DFT results

| Formula | Symmetry | System | Functional | Remark | Result | experimental value |
|---|---|---|---|---|---|---|
| wurtzite HgS | P63mc | - | PET-MAD-S 1.6 (machine-learned potential) | - | cell volume per atom 26 A^3/atom | HgS (F-43m): volume 25.05 Å³/atom (diffraction) |
| LiNaO | I4/mmm | - | HSE | - | calculated bandgap energy 1.5 eV | - |
| Hf2Ti2CN3 | Pmm2 | - | LDA | doubtful: it includes the strain energy of another functional's geometry | enthalpy of formation -1.9 eV atom⁻¹ | - |
| Ni2InAl | P4/mmm | - | LDA | - | lowest q = 0 optical phonon frequency ν_opt (minus sign if imaginary) 55.93 cm-1 | - |
| PbCdS2 | I4/mcm | - | GGA-PBE | - | enthalpy of formation -0.4 eV atom⁻¹ | - |
| Ga2LuAlO6 | R3 | - | GGA-PBE | - | m_e* 0.30 m₀ | - |
| MgCd2Te3 | P6_3mc | - | r²SCAN | - | K_0 40 GPa | - |
| CdHgSe2 | P-4m2 | - | Stillinger-Weber (force field) | without LO-TO splitting | highest optical phonon frequency at Γ 243 cm-1 | - |
| W2MoSi6 | C222 | -1.2% biaxial strain in the (010) plane | LDA | - | cell volume per atom 13 A^3/atom | - |
| Cs2AgSbBr6 double perovskite | Fm-3m | - | GGA-PBE | - | cell volume per atom 37 A^3/atom | - |
| Sn2GeSiO8 | Cmm2 | - | GGA-PBE | - | K_0 194 GPa | - |
| LuOs3B2 | P6/mmm | (10-10)-plane biaxial strain: +0.8% | r²SCAN | - | near-Fermi-level density of states (DOS, window half-width ≈ 0.2 eV) 0.509 states/eV per atom; strain energy 2.293 meV/atom; average in-plane normal stress (+ tensile, − compressive) 3.442 GPa | - |